DFT results

With PET-OMat-S (machine-learned potential), we obtain for B2 RuGa (space group Pm-3m) an E_f of -0.25 eV atom⁻¹. Measurements on it find a formation enthalpy of -70.8 kJ/mol (powder, high-temperature direct synthesis calorimetry).